C7H6N2 (P21): calculated and measured properties

Volume: calculated: rVV10 9.306 Å³/atom; r2SCAN+rVV10 9.16 Å³/atom; r2SCAN+D3(BJ) 9.249 Å³/atom; HSE06+D3 9.541 Å³/atom; PET-OMAD-S+D3(BJ) (machine-learned potential) 8.945 Å³/atom | measured: 9.55 Å³/atom (110 K, diffraction)